Computed values

According to MACE-MPA-0 (machine-learned potential), AgCuMn2Sb2 (P-4m2) (+1.5% biaxial strain in the (001) plane, other dimensions held) has a total energy per atom referenced to zero strain of 2.987 meV per atom and an avg. in-plane stress (+ = tension) of 1.627 GPa. According to vdW-DF-C09, Bh CoPt (P-6m2) (at 6 GPa) has an average DOS within approximately ±0.2 eV of the Fermi level of 0.973 states/eV per atom, a Fermi-surface average of vF of 3.693 10⁵ m/s, a spin polarisation near the Fermi level of -63.72 % and a maximum local spin moment of 1.828 Bohr magnetons. As measured, CoPt (P4/mmm) at ambient pressure has an ordered moment of 1.7 μB (powder, for Co, neutron diffraction). According to PBE, Co4AgCu3 (I4/mmm) (+2.4% axial strain in the [001] direction) has a net spin moment of 0.89 μ_B/atom. At the r²SCAN level, Hg2SSe (Cm) (at the lattice parameters of Cd2SSe) shows an avg. NN distance rNN of 2.575 Å and a ⟨d⟩ from the Hg site to its 4 NNs of 2.606 Å. At the PBE level, Ru3MnO8 (C2/m) (+1.5% (001) biaxial strain) shows a V/N of 10.4 A^3/atom. According to PBEsol, Sn2ZrTiO6 (P4mm) (8 GPa) has a calculated band gap of 1.40 eV. At the PET-OMAD-S (machine-learned potential) level, HgZn4Se4Te (Imm2) (-2.4% (001) biaxial strain) shows a V/N of 24.2 A^3/atom. According to PBE+U, VCr2GaO6 (C2) has a ΔHf of -2.36 eV/atom. At the PBE level, Cu2AuSn (F-43m) shows a ΔHf of 0.05 eV/atom. According to HSE06@PBE, beta-quartz SiO2 (-1% (10-10) biaxial strain) has a calculated smallest direct gap of 7.782 eV. In the lab, unstrained SiO2 (P42/mnm) shows an optical gap of 8.75 eV (single crystal, 290 K, optical absorption threshold). At the HSE06 level, a sheet of Ge2AsP (biaxially strained in plane by +4.5%) (remark: doubtful) shows an E_vac − E_CBM of 4.07 eV. At the PW91 level, cubic SrRuO3 (Pm-3m) shows an average DOS within approximately ±0.2 eV of the Fermi level of 0.565 states/eV per atom, a spin polarisation near the Fermi level of 4.28 % and a maximum local spin moment of 0.886 Bohr magnetons. In experiments on SrRuO3 (perovskite, Pnma), the ordered moment is 1.4 μB (for Ru, neutron diffraction). At the rev-vdW-DF2 level, MoAsBr (P-6m2) shows a unit-cell parameter a of 3.176 Å, a unit cell dimension c of 13.71 Å, a calculated density of 6.952 g/cm^3 and an avg. NN distance rNN of 2.626 Å. According to PBEsol, Li2AuP (P63/mmc) (-1.2% biaxial strain in the (0001) plane) (remark: without LO-TO splitting) has a highest-frequency Γ mode without LO–TO splitting of 432 cm-1. According to EAM (force field), CoNiAl2 (P3m1) (remark: doubtful: it relaxed to a cell whose proportions differ from the given one's by over 8%; without LO-TO splitting) has a highest-frequency Γ mode without LO–TO splitting of 315 cm-1. According to PBEsol, a sheet of GeS (at the lattice parameters of GeSe) has an ionization potential (IP) of 5.11 eV. According to GW (G₀W₀@PBEsol), 3C-AlN (3 GPa) has a calculated band gap of 4.77 eV. In experiments on AlN (zinc blende, F-43m) at ambient pressure, the band gap is 5.34 eV (indirect). At the LDA (VWN) level, Cr3Si-type Mo3Pt shows an average DOS within approximately ±0.2 eV of the Fermi level of 0.944 states/eV per atom. At the vdW-DF-C09 level, CaAgGe (P-62m) (biaxially strained by +1.5% in the (0001) plane, cell otherwise fixed) shows an average DOS within approximately ±0.2 eV of the Fermi level of 0.563 states/eV per atom, a total energy per atom referenced to zero strain of 4.846 meV per atom and an avg. in-plane stress (+ = tension) of 2.160 GPa. At the PET-OMAD-S (machine-learned potential) level, Al2PAs (Pmn21) (+0.8% (001) biaxial strain) shows a V/N of 21.9 A^3/atom. According to GFN1-xTB (tight binding), Ge7C (P3m1) has an average DOS within approximately ±0.2 eV of the Fermi level of 0.124 states/eV per atom, an elastic stiffness c11 of 89.93 GPa, an elastic stiffness c12 of 115.2 GPa, an elastic stiffness c13 of 56.41 GPa, an elastic stiffness c33 of 158.5 GPa and an elastic stiffness c44 of 23.65 GPa. At the PBEsol level, InAg7O4 (R-3m) shows a ΔHf of -0.15 eV/atom. At the PBE+D3(BJ) level, In2SeS (R3m) (2 GPa) shows a minimum optical phonon frequency ω_min at the Γ point (imaginary modes negative) of 43.30 cm-1. At the MACE-MPA-0 (machine-learned potential) level, hcp Sc (P63/mmc) (biaxially strained by +2.25% in the (10-10) plane, cell otherwise fixed) shows a total energy per atom referenced to zero strain of 7.791 meV per atom and an avg. in-plane stress (+ = tension) of 2.219 GPa. According to PBEsol, Sr2HfSnO6 (I4/m) has a conduction-band effective mass of 0.38 mₑ. According to PBE, Cd4SSeTe2 (P3m1) has a V/N of 31.7 A^3/atom. At the PBEsol level, Y3Cu2 (P63/m) shows an average DOS within approximately ±0.2 eV of the Fermi level of 1.171 states/eV per atom. At the PBE+D3(BJ) level, HfSnCl8 (P2) shows a calculated smallest direct gap of 2.426 eV. At the PBE+SOC level, β-MoGe2 (I4/mmm) shows an average DOS within approximately ±0.2 eV of the Fermi level of 0.253 states/eV per atom and a Fermi-surface average of vF of 3.857 10⁵ m/s. At the r²SCAN level, ScInN2 (R3m) shows a ΔHf of -0.99 eV/atom. According to PBE+D3(BJ), CaZrO2I2 (P4mm) (0.5 GPa) has a unit-cell parameter a of 3.799 Å, a unit cell dimension c of 8.995 Å, a calculated density of 5.335 g/cm^3, an avg. NN distance rNN of 2.517 Å, a shortest Ca–neighbor distance in the first coordination shell of 2.357 Å and a d_max from Ca to its first coordination shell of 2.357 Å. According to bond-order (force field), Cd5SeTe4 (R3m) (-0.8% (0001) biaxial strain) has a total energy per atom referenced to zero strain of 0.940 meV per atom and an avg. in-plane stress (+ = tension) of -0.586 GPa.